With EAM (force field), we obtain for Fe5Ni (C2/m) (remark: not the ground state; without LO-TO splitting) a highest zone-center phonon of 304 cm-1.
With r²SCAN, we obtain for lithium zinc germanate (Li2ZnGeO4) (Pmn2_1) a calculated smallest direct gap of 3.829 eV.
Calculations on a neutral Pd vacancy in Sr3Pd2As3 (P2_1/m) (simulation box of 32 atoms) with r²SCAN yield a density of states within about 0.4 eV of the Fermi level of 0.344 states/eV per atom.
With r²SCAN, we obtain for the (110) Hf3Mn2Pd surface (P4/mmm) (4.5-Å-thick slab) a density of states within about 0.2 eV of the Fermi level of 0.740 states/eV per atom, a spin polarisation near the Fermi level of -0.21 % and a largest spin moment on one atom of 3.332 μB.
Calculations on the (010) surface of CaIr2B2 (Fddd) (6.9 Å film) with rMS-RPBEl yield a density of states within about 0.2 eV of the Fermi level of 0.404 states/eV per atom.
With HSE06, we obtain for Mn replacing Ta in Ba2LaTaO6 (R-3) (1/4 substitution) a calculated widest gap near the Fermi level of 3.331 eV, a calculated gap between filled and empty levels of 0.000 eV, a net spin moment of the cell of 2 μB and a largest spin moment on one atom of 3.136 μB.
With PBEsol, we obtain for a thin film exposing the (001) face of Hf2O (with a thickness of about 8 Å) a density of states within about 0.2 eV of the Fermi level of 0.672 states/eV per atom.
Calculations on Hf2TaSSe5 (Cm) with r²SCAN+D3(BJ) yield a mean spacing of the layers of 6.177 Å.
Calculations on the (100) K2CdSnS4 surface (C2) (7.1-Å-thick slab) with r²SCAN yield a surface energy of 0.26 J/m2.
Calculations on TiCu4 (Pnma) with r²SCAN yield a formation energy of -0.09 eV/atom. As measured, it has a formation enthalpy of -27.65 kJ/mol, or -0.05731 eV/atom (calorimetry).
With PBEsol, we obtain for Mo replacing Ti (site 1 of 2) in Ti3C2O (C2/m) (1/18 substitution) a density of states within about 0.4 eV of the Fermi level of 0.333 states/eV per atom.
Calculations on a neutral Zr vacancy in ordered Zr0.5Ti0.5Zn2 (F-43m) (simulation box of 24 atoms) with AM05 yield a density of states within about 0.4 eV of the Fermi level of 0.873 states/eV per atom, a spin polarisation near the Fermi level of -3.14 % and a largest spin moment on one atom of 0.683 μB.
With PBEsol, we obtain for the (100) surface of HfCuGe2 (P4/nmm) (3.8 Å film) a density of states within about 0.2 eV of the Fermi level of 0.398 states/eV per atom.
With SevenNet-l3i5 (machine-learned potential), we obtain for the (001) ScPdSi surface (Pnma) (14.9-Å-thick slab) a surface energy of 1.59 J/m2.
With MS0, we obtain for As replacing O in AcOH (F-43m) (1/8 substitution) a calculated widest gap near the Fermi level of 2.399 eV and a calculated gap between filled and empty levels of 0.000 eV.
With HSE06, we obtain for Ba2Sr4MgIn (P4mm) (remark: doubtful: it includes the strain energy of another functional's geometry) an energy of mixing from BaSr2Mg and BaSr2In in the P4mm structure of -7.007 meV/atom.
Calculations on Ti2MnSe3S3 (Cm) with r²SCAN yield a magnetic moment of 0.34 μB/atom.
Calculations on Pt2AgGa2 (P4/mbm) with r²SCAN+SOC yield a density of states within about 0.2 eV of the Fermi level of 0.203 states/eV per atom.
With r²SCAN+D3(BJ), we obtain for In2Al5GaTe2Se2S4 (Cm) a volume of 25.7 Å³/atom.
With BEEF-vdW, we obtain for the (110) Zr5RhZn4 surface (P4/mmm) (9.4-Å-thick slab) (remark: doubtful: it includes the strain energy of another functional's geometry) a surface energy of 1.69 J/m2.
With HSE06, we obtain for a neutral Sr vacancy in Ba3SrPt3 (R-3) (relative to the pure elements, supercell of 28 atoms) (remark: doubtful: it includes the strain energy of another functional's geometry) a formation energy of 2.04 eV.
With BLYP, we obtain for the (110) Ni2CuSb surface (Fm-3m) (10.4-Å-thick slab) a surface energy of 0.65 J/m2.
Calculations on a neutral Ta vacancy in TaNbW2S8 (P-6m2) (simulation box of 48 atoms) with r²SCAN+D3(BJ) yield a mean outward shift of the defect site's first shell of neighbours of 0.038 Å and a largest shift of a host atom of 0.078 Å.
Calculations on Ge replacing In (site 2 of 7) in In7P6As (R3m) (1/21 substitution) with HSE06 (remark: doubtful: it includes the strain energy of another functional's geometry) yield a substitution energy of 1.67 eV.
Calculations on the (110) surface of ZrPdIn2 (P4/mmm) (4.5 Å film) with HSE06 yield a density of states within about 0.2 eV of the Fermi level of 0.781 states/eV per atom.
With r²SCAN, we obtain for the (010) ordered InAs0.4Sb0.6 surface (Cm) (4.5-Å-thick slab) an ionization potential of 5.13 eV.
With PBEsol, we obtain for Mg replacing In (site 1 of 2) in Ca2In3 (Fdd2) (1/18 substitution) a density of states within about 0.4 eV of the Fermi level of 0.527 states/eV per atom.
With r²SCAN+D3(BJ), we obtain for TiSn3SSe7 (Pm) a lattice constant a of 6.537 Å, a lattice constant b of 3.747 Å and a lattice constant c of 12.24 Å.
Calculations on the (010) SnGeSeTe surface (R3m) (10.4-Å-thick slab) with HISS yield a calculated smallest direct gap of 0.916 eV.
With PBEsol, we obtain for Ta3W2Mo3 (Immm) an elastic Debye temperature of 367.3 K.
Calculations on a neutral In vacancy in Sc2InN3 (P4/mmm) (relative to the pure elements, supercell of 48 atoms) with HSE06 (remark: doubtful: it includes the strain energy of another functional's geometry) yield a formation energy of 5.82 eV.
With PBEsol, we obtain for a neutral Te interstitial in Y6ZnTe3S2 (C2/m) (36-atom cell) (remark: doubtful: a label or description may not fit the structure that was computed) a density of states within about 0.4 eV of the Fermi level of 0.462 states/eV per atom.